tin oxide Sn$_2$O$_3$ in R-3, S$_\text{O}$ by r2SCAN+rVV10 with HSE06 band edges → number of unpaired electrons in the +1 charge state 1, number of unpaired electrons in the 0 charge state 0.00, number of unpaired electrons in the -2 charge state 0.00
Sc3Ga5O12 in Ia-3d, Ga on Sc's site by DD-RSH-CAM → (+4/+2) CTL above the VBM 1.37 eV, (+4/+2) CTL below the CBM 5.37 eV, (+2/0) CTL above the VBM 1.92 eV, (+2/0) CTL below the CBM 4.83 eV, (0/-2) CTL above the VBM 5.47 eV, (0/-2) CTL below the CBM 1.27 eV
Cu3SnO4 in Cm, (001) surface, ending in half a plane of Cu over 2 O by DFT (r2SCAN) → E$_{vac}$ − E$_F$ 5.3 eV
Pb2UO2(PO4)2 in P-1 by DFT (r2SCAN) → average volume per atom 16 Å³/atom [experiment: volume = 15.35 Å³/atom (diffraction)]
InTa(PO4)2(SO4) in Cc, Mg on In's site by r2SCAN with HSE06 band edges (remark: further charges may be stable) → zero-phonon line for electron capture in charge state 0 3.12 eV, lattice relaxation energy for electron capture by the 0 charge state 1.34 eV, mean phonon energy E$_{ph}$ for capture of an electron by the 0 charge state 92 meV, lower-bound estimate of the Huang–Rhys parameter S for electron trapping in charge state 0 14.5, classical ΔE$_b$ for nonradiative electron capture at charge 0 0.59 eV, emission maximum assuming radiative electron capture by a center of charge 0 1.78 eV
hafnium zirconium oxide HfZrO$_4$ in Pc, Ga$_\text{Hf}$–Ga$_\text{Hf}$ complex, compositionally ordered alloy by DFT (r2SCAN) (remark: the host may rearrange around Ga_Hf–Ga_Hf(0)) → (0/-2) CTL above the VBM 0.81 eV
scandium zirconium nitride Sc$_2$ZrN in Immm, (001) slab, top layer Sc, then ZrN by DFT (r2SCAN) → vertical relaxation of surface scandium (negative towards the centre of the slab) -0.06 Å
lanthanum platinum iodide LaPtI in P-3m1 by hybrid DFT (HSE06) → calculated monolayer band gap 1.52 eV
Ti$_2$InC MAX phase (10-10) surface, top layer In (out of Ti$_2$In), then 2 Ti (out of Ti$_2$In) and 2 C by DFT (r2SCAN) → surface energy 1.9 J/m²
BaLaAuTeSe$_2$ in Cmcm, F$_\text{Se}$, at the allowed chemical potentials that minimize its formation energy by r2SCAN+rVV10 with HSE06 band edges → formation energy (E$_F$ = E$_g$/2) 2.00 eV
Sb$_3$AsS$_6$ (010) surface in Pmc2$_1$, top layer S, then Sb, S, S and Sb, from the bulk band edges by r2SCAN+rVV10 → electron affinity 4.9 eV
zirconium germanide Zr$_5$Ge$_3$ in P6$_3$/mcm, (10-11) slab, top layer a half-occupied layer of Zr, then Ge by DFT (r2SCAN) → surface energy 2.0 J/m²
vanadium oxide V$_2$O$_5$ in C2/m, O$_\text{i}$ by r2SCAN+rVV10 with HSE06 band edges (remark: further charges may be stable) → (+2/0) CTL above the VBM 1.83 eV, (+2/0) CTL below the CBM 1.31 eV, (0/-2) CTL above the VBM 2.71 eV, (0/-2) CTL below the CBM 0.42 eV
scandium indium oxide Sc$_2$In$_4$O$_9$ in P-3c1, N$_\text{O}$, Wyckoff site 12g, x = 0.04, y = 0.36, z = 0.92 by r2SCAN with HSE06 band edges (remark: further charges may be stable) → FWHM at 300 K of the luminescence from hole capture by a centre of charge -1 0.58 eV
C$_2$H$_6$K$_3$O$_8$P (010) surface in P-1, top layer a half-occupied layer of K, then H, from the bulk band edges by r2SCAN+rVV10 → valence band maximum below the vacuum level 4.8 eV
C in Fd-3m, interstitial C by hybrid DFT (HSE06) (remark: shallow levels aren't counted) → highest stable charge state 1 e, lowest stable q -2 e
L10 MnPt, dilute V solute by DFT (r2SCAN) (remark: it replaces Mn; with a chemical potential of -1.23 eV for the replaced atom) → E$_{sol}$ relative to the pure solute element -0.92 eV
K3AlP2 in P-1, Ni on Al's site, site 2i at 0.35 0.22 0.57, in the growth that favours it most by r2SCAN+rVV10 with HSE06 band edges (remark: further charges may be stable) → formation energy (charge +1, Fermi level at VBM) 1.24 eV, formation energy (charge 0, Fermi level at VBM) 1.18 eV, formation energy (charge -1, Fermi level at VBM) 1.67 eV, formation energy (charge -2, Fermi level at VBM) 3.17 eV, formation energy (charge -3, Fermi level at VBM) 5.12 eV
triclinic Mg$_2$B$_2$O$_5$, O$_\text{i}$ by r2SCAN with HSE06 band edges → (+1/0) CTL above the VBM 0.85 eV, (+1/0) CTL below the CBM 6.32 eV, (-1/-2) CTL above the VBM 3.10 eV, (-1/-2) CTL below the CBM 4.08 eV
zirconium tin telluride ZrSnTe in P4/nmm, (101) slab, top layer Te, then Sn by DFT (r2SCAN) → vertical relaxation of surface tellurium (negative towards the centre of the slab) -0.04 Å
LaGeBO$_5$ in P3$_1$, Vac$_\text{Ge}$ by r2SCAN with HSE06 band edges → (+2/+1) CTL above the VBM 1.36 eV, (+2/+1) CTL below the CBM 4.73 eV, (+1/0) CTL above the VBM 1.94 eV, (+1/0) CTL below the CBM 4.16 eV, (0/-1) CTL above the VBM 2.29 eV, (0/-1) CTL below the CBM 3.80 eV
strontium calcium manganese oxide Sr$_3$CaMnO$_6$ in R-3c, (01-12) slab, top layer a half-occupied layer of SrCa, then O by r2SCAN+U → surface energy 1.5 J/m²
indium gallium nitride InGa$_3$N$_4$ in P3m1, Mg$_\text{In}$ by r2SCAN with HSE06 band edges (remark: further charges may be stable) → (0/-1) CTL above the VBM 0.37 eV, (0/-1) CTL below the CBM 1.49 eV
sapphire (Al$_2$O$_3$), C$_\text{Al}$–Ca$_\text{Al}$ complex by DFT (r2SCAN) (remark: C_Al–Ca_Al(-4) has rearranged away from the named sites; the host may rearrange around C_Al–Ca_Al(-4); C_Al–Ca_Al(-4) may not be converged; the host may rearrange around C_Al(-3)) → association energy (C$_\text{Al}^{-3}$ + Ca$_\text{Al}^{-1}$ ⇌ (C$_\text{Al}$-Ca$_\text{Al}$)$^{-4}$, positive = bound) -1.00 eV